Calculated properties

NaSbSeS (P2/m) by PET-OMat-S (machine-learned potential) => volume 25.0 Å³/atom
PdAu6Al (Fmmm) by DFT-PBEsol => volume 16.3 Å³/atom
tungsten trioxide (WO3) (P4/nmm) by DFT-r2SCAN => volume 14.0 Å³/atom; vs expt.: volume 13.83 Å³/atom (diffraction)
ordered YIn0.2Al0.8 (P4/mmm) by DFT-PBEsol => volume 23.2 Å³/atom
Hf2NiCu3Al2 (P3m1) by MACE-MPA-0 (machine-learned potential) => volume 15.1 Å³/atom
Ti2Au2AlTl (P-4m2) by DFT-PBEsol => volume 19.6 Å³/atom
Sr2AsPF2 (Pm) by r²SCAN+D3(BJ) => volume 19.6 Å³/atom
RbSbS2 (P-1) by DFT-r2SCAN => volume 30.5 Å³/atom; vs expt.: RbSbS2 (P1): volume 29.52 Å³/atom (diffraction)
BiSbGe2O7 (C2) by DFT-r2SCAN => volume 14.2 Å³/atom
Fe (R-3m) by BEEF-vdW => volume 10.3 Å³/atom; vs expt.: Fe (Im-3m): volume 11.70 Å³/atom (8 K, diffraction)
Ti3Rh2Pt2 (C2/m) by DFT-PBEsol => volume 14.7 Å³/atom
BeTlBr3 (C2/m) by PET-MAD-S 1.6 (machine-learned potential) => volume 29.8 Å³/atom
L12 TaRh3 by r²SCAN+SOC => volume 14.4 Å³/atom; vs expt.: volume 14.38 Å³/atom (diffraction)
YAuAgIn (Imm2) by SevenNet-l3i5 (machine-learned potential) => volume 21.4 Å³/atom
ordered In0.2Al0.8P0.6As0.4 (Imm2) by GFN1-xTB (tight binding) => volume 22.3 Å³/atom
ordered Mg0.5Zn0.5S0.75Se0.25 (P4/mmm) by PET-OMat-S (machine-learned potential) => volume 18.0 Å³/atom
Li2Cd2Ti (P4/m) by GAM (remark: doubtful) => volume 19.3 Å³/atom
MgZnFe2Pd12 (I4/mmm) by DFT-PBEsol => volume 14.2 Å³/atom
SrAs2S4 (P1) by TM => volume 25.0 Å³/atom
Mn2FePdCo2 (P4mm) by SevenNet-l3i5 (machine-learned potential) => volume 12.9 Å³/atom
SnSiCo6Ge4 (P6/mmm) by PET-OMat-S (machine-learned potential) => volume 14.2 Å³/atom
MgLa2FeSe6 (R-3) by MACE-MPA-0 (machine-learned potential) => volume 23.9 Å³/atom
Zr5NbB3C2 (C2/m) by MACE-MPA-0 (machine-learned potential) => volume 14.8 Å³/atom
ZrTiSn (P-62m) by DFT-r2SCAN => volume 20.9 Å³/atom
Sc6IrSe2 (P-62m) by BEEF-vdW => volume 20.4 Å³/atom
TiFe2Si (Fm-3m) by BEEF-vdW => volume 11.5 Å³/atom
Mo6SbAs (Pm-3) by DFT-PBEsol => volume 15.5 Å³/atom
TaVFe (P4/nbm) by DFT-r2SCAN => volume 14.1 Å³/atom
ordered Hf0.5Zr0.5S2 (C2/c) by rVV10 => volume 22.9 Å³/atom
Y2CuAl3 (Cm) by DFT-r2SCAN => volume 20.3 Å³/atom
TaNbCo3Al3 (P4mm) by DFT-PBEsol => volume 13.6 Å³/atom
Ba2Sr4MgIn (P4mm) by DFT-r2SCAN => volume 48.1 Å³/atom